- AlRu (space group Pm): PBEsol volume 14 Å³/atom; vs measured: AlRu (Pm-3m): volume 13.39 Å³/atom (diffraction)
- AgGeNS (space group C2/c): r2SCAN volume 20 Å³/atom